tetragonal MgSn5O6 [P4mm, no. 99] by r²SCAN+D3(BJ) => CBM effective mass 0.37 m_0
hexagonal tungsten silicide, -3.6% biaxial strain in the (0001) plane, other dimensions held by PET-OMat-S (machine-learned potential) (remark: without LO-TO splitting) => ω_max(Γ) 456 cm^-1; vs observed: WSi2 (I4/mmm): highest zone-centre phonon = 450 cm⁻¹ (film, Raman scattering)
Al3As2Sb [I-4m2] by AM05 => c13 47.13 GPa, c33 94.41 GPa, c44 44.80 GPa, Poisson's ratio from the Hill-averaged bulk and shear moduli 0.265, Vickers hardness (empirical model) 5.349 GPa, longitudinal sound speed in the polycrystalline material 5.329 km/s
monoclinic GaInP2 [Cm, no. 8], +1% biaxial strain in the (001) plane by PET-OMat-S (machine-learned potential) => atomic volume 24 Å³ per atom
tetragonal Ti2CaBaO6 [P4mm, no. 99], +1.5% biaxial strain in the (001) plane by GW (G₀W₀@PBE) => calculated energy band gap 3.2 eV
orthorhombic PbZnPAs [I212121, no. 24] by PET-OMAD-S (machine-learned potential) => lowest zone-center optical phonon frequency (negative if imaginary) 41.39 cm^-1
Cu3Au-type Zn3Ti by DFT-PBE => bulk modulus B 100 GPa
SnPbO2, 2D form, +2% uniaxial strain in its plane, at right angles to a shortest lattice vector, other dimensions held by MS2 => electron affinity (EA) 2.3 eV
rhombohedral germanium carbide (GeC) [R-3m, no. 166] by DFT-PBE => atomic volume 13 Å³ per atom
cubic calcium dichloride (CaCl2) [Fm-3m, no. 225] by CHGNet 0.3.0+D3(BJ) (machine-learned potential) => atomic volume 25 Å³ per atom; vs observed: CaCl2 (Pnnm): volume = 28.09 Å³/atom (diffraction)
orthorhombic Cd5S3SeTe [Imm2, no. 44] by HSE03 => calculated energy band gap 1.2 eV
zinc-blende GaSb [F-43m] by DFT (LDA) => bulk modulus B 56 GPa; vs observed: bulk modulus = 57 GPa (zincblende)
orthorhombic NbHfO4 [Pmn21, no. 31] by DFT-r2SCAN => DOS within ~0.4 eV of EF 0.474 states/eV per atom
hexagonal BiPb [P-6m2, no. 187] by LAK (remark: doubtful) => total-energy difference E − E_P4/mmm 28.72 meV/atom
tetragonal TiZrBa2O6 [P4/mmm, no. 123], +2% biaxial strain in the (100) plane by DFT-PBE => atomic volume 15 Å³ per atom
tetragonal Tl5Te3 [I4/mcm, no. 140], +1% biaxial strain in the (100) plane by DFT-PBEsol => DOS within ~0.4 eV of EF 0.334 states/eV per atom, strain-induced change in total energy 1.054 meV/atom, direction-averaged in-plane stress σip (positive for tension) 0.547 GPa
monoclinic In5YN6 [C2/m, no. 12] by PET-OMat-S (machine-learned potential) => bulk modulus B 165 GPa
tetragonal GaInN2 [P-4m2, no. 115] by DFT-PBEsol (remark: without LO-TO splitting) => ω_max(Γ) 612 cm^-1
ZrWN2 [R-3m] by DFT-PBEsol => atomic volume 11 Å³ per atom
orthorhombic BiPb2ScO6 [Amm2, no. 38] by LAK => E_form -1.9 eV/atom
TiCu [Amm2] by DFT-PBE => DOS within ~0.2 eV of EF 1.051 states/eV per atom
TiTaSi4 [Amm2], -0.75% biaxial strain in the (001) plane by DFT (LDA) => atomic volume 14 Å³ per atom
rhombohedral Zn3Cd2S4Se [R3m, no. 160] by DFT-HSE06 => calculated minimum direct band gap 2.414 eV
trigonal InSc2N3 [P-3m1, no. 164], -1% uniaxial strain along [0001] by DFT-PBEsol => CBM effective mass 0.50 m_0
CuAu-I ordered InGaAs2 [P-4m2], +1.6% biaxial strain in the (001) plane by CHGNet 0.3.0 (machine-learned potential) => atomic volume 27 Å³ per atom
orthorhombic platinum diarsenide (PtAs2) [Pnnm, no. 58] by DFT-PBE => Debye temperature from elastic constants 326.2 K; vs observed: PtAs2 (Pa-3): Debye temperature = 325 K (approximate)
rhombohedral AlBiO3 [R-3c, no. 167], at 2.5 GPa by r²SCAN+rVV10 => calculated energy band gap 3.0 eV
orthorhombic PtIrTa5Nb [Pmm2, no. 25] by DFT-PBE => atomic volume 17 Å³ per atom
monoclinic W3MoS6Se2 [Cm, no. 8], +1.6% uniaxial strain along [001] by PET-OMAD-S+D3(BJ) (machine-learned potential) => strain-induced change in total energy 2.916 meV/atom, uniaxial stress (tension positive) 3.442 GPa
orthorhombic AgPtCoRu [Pmmm, no. 47] by DFT-PBEsol => DOS within ~0.2 eV of EF 1.475 states/eV per atom, average electron speed at the Fermi level 2.561 10⁵ m/s, electron spin polarization in an energy window around EF -26.90 %, highest spin magnetic moment among all atomic sites 1.734 μ_B
monoclinic Ag2K2SiGeO6 [C2, no. 5] by PBE+D3(BJ) => calculated energy band gap 1.3 eV
monoclinic VTa3N4O4 [Cm, no. 8], -3% uniaxial strain along [010] by DFT-PBEsol => strain-induced change in total energy 9.926 meV/atom, uniaxial stress (tension positive) -7.822 GPa